Simulation summary

formula, symmetry, case, functional, remark, result, measured
cubic Cs2CeCl6 (cesium hexachlorocerate(IV)), Fm-3m, "(111) surface plane, 6.1 Å thick", r²SCAN+D4, -, E_vac − E_CBM 5.25 eV, -
NbPd8, I4/mmm, "(100) surface, 12.4 Å film", DFT (r2SCAN), -, average nearest-neighbor distance 2.701 Å; geometric slab thickness excluding atomic radii 10.97 Å; shortest interatomic distance d_min 2.677 Å, -
tetragonal V3Ni2, I4/mmm, -, rMS-RPBEl, doubtful: it includes the strain energy of another functional's geometry, E_form -0.18 eV/atom, -
SrLaO4, Cm, "(010) surface, 6.1 Å film", hybrid DFT (HSE06), -, "near-Fermi-level density of states (DOS, window half-width ≈ 0.2 eV) 0.647 states/eV per atom", -
monoclinic KAsS3, P21, "neutral point defect S_{As}, 30-atom host supercell", DFT (r2SCAN), -, M_tot per cell 1 μ_B; highest spin magnetic moment among all atomic sites 0.241 μ_B, -
Cu6InSi, Pmm2, "neutral H interstitial, 32-atom cell, from the pure elements", DFT-PBEsol, -, formation enthalpy 0.61 eV, -
triclinic Ni2Cu13, P-1, "(100) surface plane, 8.1 Å thick", vdW-DF2, -, WF 4.69 eV, -
tetragonal U2N2Te, I4/mmm, "point defect C_{N}, substituted fraction x = 1/10", DFT (LDA), doubtful: it includes the strain energy of another functional's geometry, ΔE_sub 3.02 eV, -
tetragonal Nb2WSi2, P4/mbm, -, DFT (LDA), -, V/N 14.9 A^3/atom, -
monoclinic In4Al3Sb7, Cm, "point defect S_{Sb} (site 7 of 7), substituted fraction x = 1/21", DFT (LDA), -, calculated occupied-unoccupied gap 0.000 eV, -
Ti5Sn, Cmmm, "(100) surface, 8.0 Å film", DFT (r2SCAN), -, WF 3.96 eV, -
hexagonal LaZnSi, P63/mmc, "(11-20) surface plane, 8.3 Å thick", DFT (r2SCAN), -, E_surf 1.36 J/m2, -
trigonal PtNiAl3, P3m1, "point defect Pb_{Pt} (site 2 of 3), substituted fraction x = 1/12", DFT-PBEsol, -, "near-Fermi-level density of states (DOS, window half-width ≈ 0.4 eV) 0.230 states/eV per atom", -
tetragonal CdS (cadmium sulphide), P42/mnm, -, DFT (r2SCAN), doubtful, V/N 26.7 A^3/atom, CdS (F-43m): volume = 24.81 Å³/atom (diffraction)
monoclinic Sc6HfTi3N8, Cm, -, MACE-MPA-0 (machine-learned potential), -, E_form -1.70 eV/atom, -
monoclinic Pb4Cd3Te2SSe4, Cm, -, hybrid DFT (HSE06), doubtful: it includes the strain energy of another functional's geometry, mixing enthalpy with respect to Cm Pb4Cd3S3Se4 and Cm Pb4Cd3Te3Se4 5.803 meV per atom, -
LaScPd2, P4/mmm, "(110) surface, 11.9 Å film", DFT-PBEsol, -, WF 3.02 eV, -
trigonal CrS2 (chromium disulfide), P-3m1, -, rev-vdW-DF2, -, V/N 15.9 A^3/atom, -
monoclinic Ga2Al2AsSb3, Cm, "neutral point defect Al_{Ga} (site 4 of 4), 48-atom host supercell", hybrid DFT (HSE06), -, calculated width of the largest electronic gap close to E_F 0.239 eV; calculated occupied-unoccupied gap 0.239 eV, -
Ca5S4Se, C2/m, "(010) surface, 8.0 Å film", HSE12s, -, ionization potential (IP) 5.11 eV, -
Ge2BiSbSe5, Cm, "neutral Bi-on-Sb antisite, 36-atom cell, from the pure elements", hybrid DFT (HSE06), doubtful: it includes the strain energy of another functional's geometry, formation enthalpy -0.33 eV, -
trigonal KBiS2 (potassium bismuth sulfide), P-3m1, "(10-10) surface plane, 10.5 Å thick", hybrid DFT (HSE06), -, ionization potential (IP) 5.37 eV, -
tetragonal MgPt2In, I4/mmm, -, r²SCAN+rVV10, -, V/N 16.3 A^3/atom, -
orthorhombic SrFe2NAs, Cmcm, "(100) surface plane, 3.9 Å thick", hybrid DFT (HSE06), doubtful: it includes the strain energy of another functional's geometry, E_surf 1.12 J/m2, -